* Ag3Sb in Pm-3n: PBEsol average volume per atom 19.1 Å³/atom [lab value: Ag3Sb (Pmm2): volume = 18.93 Å³/atom (diffraction)]
* HfTa<sub>5</sub>Se<sub>3</sub> in Pmmn: r2SCAN+rVV10 average volume per atom 19.2 Å³/atom
* Pr4SbO4I in Cmmm: PBE average volume per atom 22.6 Å³/atom
* Ta<sub>4</sub>MnNi in I422, NSP calculation: r2SCAN average volume per atom 15.6 Å³/atom
* ordered K<sub>0.5</sub>Li<sub>0.5</sub>F in I-42d: HSE06 average volume per atom 14.3 Å³/atom
* HfS<sub>2</sub> in P-3m1: r2SCAN average volume per atom 23.6 Å³/atom
* Sm2MnCrO6 in P21/c: r2SCAN average volume per atom 11.4 Å³/atom
* Pb2TeCl2 in P-3m1: r2SCAN+rVV10 average volume per atom 30.9 Å³/atom
* Ba<sub>4</sub>Hg<sub>5</sub>O<sub>8</sub>I<sub>2</sub> in C2/m: r2SCAN average volume per atom 24.7 Å³/atom
* KOH·3H2O in Cmm2: r2SCAN+rVV10 average volume per atom 7.7 Å³/atom
* monoclinic K<sub>2</sub>ReCl<sub>6</sub>: r2SCAN average volume per atom 27.1 Å³/atom [lab value: K2ReCl6 (Fm-3m): volume = 26.64 Å³/atom (diffraction)]
* Ba<sub>2</sub>Pt in P-3m1: r2SCAN+rVV10 average volume per atom 44.6 Å³/atom
* Co1 O6 Sr1 Tc2 in R3: r2SCAN+U average volume per atom 11.6 Å³/atom
* Li<sub>12</sub>Zn<sub>5</sub>Al<sub>3</sub> in R3m: PBE average volume per atom 15.6 Å³/atom
* EuCr2Si2B in P4/mmm: PBE average volume per atom 14.6 Å³/atom
* (C<sub>5</sub>H<sub>6</sub>S<sub>4</sub>Br)<sub>2</sub>(Br<sub>2</sub>)(Br<sub>3</sub>)<sub>2</sub> in P-1: r2SCAN+D4 average volume per atom 18.4 Å³/atom [lab value: volume = 18.07 Å³/atom (150 K, diffraction)]
* Sr2Cr3As2O2 in I4/mmm: r2SCAN+rVV10 average volume per atom 16.7 Å³/atom
* Co<sub>7</sub>Pt in Fm-3m: r2SCAN average volume per atom 11.6 Å³/atom
* NaNb<sub>3</sub>O<sub>6</sub> in P6<sub>3</sub>22: r2SCAN average volume per atom 13.6 Å³/atom
* CaVS<sub>2</sub> in R-3m: r2SCAN average volume per atom 19.1 Å³/atom
* Tl<sub>2</sub>ZnSe<sub>2</sub> in C2/m, NSP calculation: r2SCAN+rVV10 average volume per atom 28.0 Å³/atom
* okayamalite (Ca<sub>2</sub>SiB<sub>2</sub>O<sub>7</sub>): r2SCAN average volume per atom 10.1 Å³/atom [lab value: volume = 10.19 Å³/atom (diffraction)]
* CuClF in Pmmn: r2SCAN+rVV10 average volume per atom 17.3 Å³/atom
* RhAsTe in Pca2<sub>1</sub>: r2SCAN+rVV10 average volume per atom 19.7 Å³/atom
* NaNiMnO<sub>4</sub> in P-1: r2SCAN+rVV10 average volume per atom 11.0 Å³/atom
* YGaI in P-3m1: r2SCAN+rVV10 average volume per atom 28.6 Å³/atom
* LaGdFeC<sub>2</sub> in Pnma: PBE average volume per atom 16.6 Å³/atom
* BaYAlSe<sub>4</sub> in P2<sub>1</sub>: r2SCAN+rVV10 average volume per atom 27.6 Å³/atom
* Cs<sub>2</sub>Na<sub>2</sub>Al<sub>3</sub>Cl<sub>13</sub> in P1: r2SCAN+rVV10 average volume per atom 28.1 Å³/atom
* Lu<sub>2</sub>NiMnO<sub>6</sub> in P2<sub>1</sub>/c: PBE+U average volume per atom 10.9 Å³/atom
* Ni2 Sn1 Tm1 in Pnma: r2SCAN average volume per atom 17.6 Å³/atom
* Cs4AuI3 in Pm-3m: r2SCAN+rVV10 average volume per atom 54.4 Å³/atom